Computed values

rhombohedral Sr2SeS (R-3m, No. 166) by DD-RSH-CAM with spin-orbit coupling → computed DD-RSH-CAM minimum direct gap minus fundamental gap 0.63 eV
orthorhombic Bi2Cd(010) (Pnnm, No. 58) by r²SCAN+rVV10 (remark: perhaps lowered by a distortion) → surface energy σ 0.52 J m-2
orthorhombic ZnSiSbP (I2_12_12_1, No. 24) by r²SCAN → optical dielectric constant calculated with r2SCAN 12.08
Na3POS3 (Cmc21) by r²SCAN → shear elastic modulus 15 GPa, Young's modulus (Y) 38 GPa
orthorhombic cadmium orthosilicate (Cd2SiO4) (Fddd, No. 70) by r²SCAN → E_form -2.07 eV per atom
FeRh3 (I4/mmm) by r²SCAN → bulk modulus B 244 GPa
monoclinic Ti4Ca3SrO12 (Pm, No. 6) by r²SCAN → hole polaron level depth (ε_pol − E_VBM) 1.41 eV, STH binding energy 0.484 eV
ZnGaAsS (R3m), Co on Ga's site by r²SCAN, against HSE06's band edges → acceptor charge transition level referenced to the VBM 0.62 eV, deepest defect level measured from the nearest band edge 0.62 eV
orthorhombic disilicon dinitride oxide (Si2ON2) (Cmc2_1, No. 36) by HSE06 → static dielectric constant κ 5.9 [measured: static permittivity = 6.17 (dielectric measurement at 1 MHz)]
Gd3Rh2Tl3 (P-62m), (11-21) surface by r²SCAN → surface energy σ 0.92 J m-2
Hf4CN (I41md), (101) surface by r²SCAN (remark: on the second side of (101), with the saddle 0.27 eV below the gas) → dissociative adsorption barrier of gas-phase H2 (r2SCAN) 0 eV
orthorhombic Zr3N2 (Immm, No. 71) by r²SCAN+rVV10 → net spin moment 0.00 μ_B/atom
alpha-SnS (Pnma) by derived from HSE06, and from the study of doping limits (r²SCAN+rVV10, against HSE06's band edges) → energy difference between the n-type and p-type doping limits 1.52 eV
cubic Pd2Zr4O(111) (Fd-3m, No. 227) by r²SCAN+rVV10 → surface energy σ 2.07 J m-2
monoclinic Cu2SiTe3 (Cc, No. 9) by r²SCAN+rVV10 → E_form -0.09 eV per atom
Gd2PI2 (P-3m1) by r²SCAN+rVV10 → layer exfoliation energy 14.9 meV/Å², exfoliation energy excluding the vdW contribution 2.35 meV/Å²
Tl2HgSiSe4 (I-42m), (110) surface by r²SCAN+rVV10 (remark: may be polar) → surface energy σ 0.64 J m-2
orthorhombic In2Sr3O6 (Pmc2_1, No. 26), ion: Cu, by: interstitial, directions: 1 by a search for hops corrected in HSE06 (with a learned potential, which alone relaxed some or all structures) → E_m (Cu_i, lowest-barrier path, HSE06) 1.248 eV
cubic Y3BBr3 (I4_132, No. 214) by r²SCAN → V/N 25.3 A^3/atom
Ag2ZnSiO4 (Pc), (010) surface, sites: 1 by RPA, on RPBE's structures → RPA adsorption energy of CO -0.25 eV
monoclinic Ir2Nb2GeSi (P2_1/c, No. 14) by r²SCAN → V/N 15.2 A^3/atom
trigonal IrNi2Sc3(01-14) (P-3m1, No. 164) by r²SCAN+rVV10 → surface energy σ 1.78 J m-2
orthorhombic W2TaB4(110) (Immm, No. 71) by r²SCAN → workfunction 4.49 eV
Sr2CuCrO3S (P4/nmm) by HSE06 → computed smallest direct band-gap energy E_g,dir 3.00 eV